First-principles data

HSEsol predicts that VTiNb<sub>2</sub>Se<sub>8</sub> [C2/m] has a largest on-site spin moment of 2.067 Bohr magnetons.

BLYP gives high quartz (silicon dioxide) a ΔE (vs. C2221 phase) of 15.83 meV per atom.

rev-vdW-DF2 gives GeSi2C2Sn [P3m1] an atomic volume of 15.5 Å^3/atom.

RPBE predicts that Ti<sub>4</sub>C<sub>3</sub> [R-3m] (fixed Al<sub>4</sub>C<sub>3</sub> cell) has a DOS within ~0.2 eV of E<sub>F</sub> of 0.715 states/eV per atom.

PBE gives a freestanding sheet of ReVSe<sub>4</sub> a CBM depth below vacuum of 4.19 eV.

PBEsol gives Al<sub>2</sub>YLaO<sub>6</sub> [R32] a lattice constant a of 5.321 Å, a c lattice constant of 12.88 Å, a ρ of 5.960 g/cm3, a mean nearest-neighbour (NN) spacing of 1.987 Å, a shortest La–neighbor distance in the first coordination shell of 2.391 Å and a maximum first-shell La–neighbour separation r<sub>max</sub> of 2.391 Å.

WC gives Ba2S3 [I41md] a direction-averaged hole mass m<sub>h</sub> (harmonic mean) of 1.136 mₑ.

PBE predicts that TaPb<sub>2</sub>ScO<sub>6</sub> [Amm2] ((100) in-plane biaxial strain of +3%) (remark: doubtful) has a conduction-band effective mass of 0.47 mₑ.

revPBE predicts that FeCoNi2 [Pmmm] (-3% biaxial strain in the (001) plane, other dimensions held) has a magnetic moment per atom of 1.37 Bohr magnetons per atom.

r2SCAN predicts that PdAgAu<sub>2</sub> [P-6m2] (fixed Au<sub>2</sub>AgIn cell) has a DOS within ~0.2 eV of E<sub>F</sub> of 0.393 states/eV per atom and a mean Fermi velocity ⟨v<sub>F</sub>⟩ of 8.084 10⁵ m/s.

PBE predicts that ordered In<sub>0.75</sub>Sc<sub>0.25</sub>N [Pc] has a calculated band gap of 0.87 eV.

r2SCAN predicts that Mg<sub>2</sub>Pb (magnesium plumbide) [Fm-3m] (remark: without LO-TO splitting) has an ω<sub>max</sub>(Γ) of 216 cm-1.

LDA predicts that AlNaSi<sub>2</sub>O<sub>6</sub> [C2/c] (fixed NaScSi<sub>2</sub>O<sub>6</sub> cell) has a calculated smallest valence-to-conduction band gap at the same k-point of 4.330 eV.

PBE predicts that InLi<sub>3</sub> [I4/mmm] has an atomic volume of 18.5 Å^3/atom.

PBE gives ordered PdSi<sub>0.25</sub>Ge<sub>0.75</sub> [Pm] a DOS within ~0.2 eV of E<sub>F</sub> of 0.310 states/eV per atom.

r2SCAN+rVV10 gives PbGeO<sub>2</sub> [P4/nmm] (remark: doubtful: it includes the strain energy of another functional's geometry) an enthalpy of formation of -1.11 eV atom⁻¹.

r2SCAN predicts that SC16 gallium(III) arsenide (remark: doubtful: it includes the strain energy of another functional's geometry) has an enthalpy of formation of -0.29 eV atom⁻¹. Experimentally, GaAs (zincblende, F-43m) has a formation enthalpy of -0.383 eV/atom.

PBEsol+D3(BJ) gives InGa2As2P [P3m1] an enthalpy of formation of -0.23 eV atom⁻¹.

PBEsol gives Na2ZnBr4 [Pnma] (+1.6% biaxial strain in the (001) plane) a lattice constant a of 14.65 Å, a b of 8.662 Å, a c lattice constant of 6.620 Å, a ρ of 3.407 g/cm3, a mean nearest-neighbour (NN) spacing of 2.558 Å and a shortest Na–neighbor distance in the first coordination shell of 2.931 Å. Experimentally, Na2ZnBr4 (Pnma) has a = 14.463, b = 8.53, c = 6.766 Å (diffraction, on the paper's own axes).

PET-OMat-S (machine-learned potential) gives TaHfN<sub>2</sub> [Pmmn] an atomic volume of 11.2 Å^3/atom.

PBE+D3(BJ) predicts that Al<sub>2</sub>InP<sub>3</sub> [P3m1] (at p = 6 GPa) has a calculated smallest valence-to-conduction band gap at the same k-point of 2.199 eV.

PBEsol predicts that Ga<sub>2</sub>InAs<sub>3</sub> [I-4m2] ((001)-plane biaxial strain: +1.6%, cell clamped out of plane) has a lowest Γ-point phonon frequency excluding acoustic modes (imaginary reported as negative) of 57.61 cm-1.

r2SCAN+rVV10 predicts that Cu2NiAl [Fm-3m] (on the lattice of Cu2NiSn) has a DOS within ~0.2 eV of E<sub>F</sub> of 0.451 states/eV per atom, a mean Fermi velocity ⟨v<sub>F</sub>⟩ of 7.555 10⁵ m/s and a largest on-site spin moment of 0.000 Bohr magnetons.

PBE gives Co<sub>2</sub>FeTe<sub>4</sub> [C2/m] (at p = 2.5 GPa) an atomic volume of 19.2 Å^3/atom.

PBEsol gives V2InC [P63/mmc] (-1.5% uniaxial strain along [1-100]) an atomic volume of 12.9 Å^3/atom.

PBE predicts that CuAu-ordered Ga<sub>0.5</sub>Al<sub>0.5</sub>N (uniaxial [001] strain of -3%) has an atomic volume of 11.1 Å^3/atom.

PBE0@PBE gives ordered Sn<sub>0.25</sub>Ge<sub>0.75</sub>O<sub>2</sub> [Cmmm] (-4.5% [001] uniaxial strain, lateral dimensions fixed) a calculated band gap of 4.11 eV.

PBE predicts that CoBaSO [Cmcm] (ferromagnetic order) has a DOS within ~0.4 eV of E<sub>F</sub> of 0.606 states/eV per atom, a spin polarization near the Fermi level of -61.72 % and a largest on-site spin moment of 2.291 Bohr magnetons. Measurements on CoBaSO (orthorhombic, BaZnSO type, Cmcm) find an ordered moment of 2.75 μB (for Co, neutron powder diffraction).

MACE-MPA-0 (machine-learned potential) predicts that In4Ga4P3As5 [P3m1] has a C<sub>44</sub> of 23.90 GPa, a Hill-averaged Poisson ratio of 0.303, an estimated Vickers hardness (empirical correlation) of 4.065 GPa, a polycrystalline longitudinal sound velocity of 4.418 km/s, a transverse sound velocity v<sub>t</sub> of the polycrystalline aggregate of 2.350 km/s and an elastic Debye temperature θ<sub>D</sub> of 265.0 K.

r2SCAN predicts that In<sub>2</sub>O<sub>3</sub> (indium(III) oxide) [Pnma] has a calculated smallest valence-to-conduction band gap at the same k-point of 0.532 eV. When In2O3 (Ia-3) is measured, the optical gap is 3.7 eV (roughly, the onset of strong absorption, above a weak onset, at an unstated temperature).

MACE-MPA-0 (machine-learned potential) gives CrHf<sub>2</sub>N<sub>3</sub> [C2/m] (C2/m-ordered) a transverse sound velocity v<sub>t</sub> of the polycrystalline aggregate of 2.742 km/s and an elastic Debye temperature θ<sub>D</sub> of 414.7 K.

PBEsol gives RuScLa<sub>2</sub>O<sub>6</sub> [P4/mmm] (at p = 1.5 GPa) (remark: doubtful) a spin polarization near the Fermi level of -20.78 % and a largest on-site spin moment of 0.488 Bohr magnetons.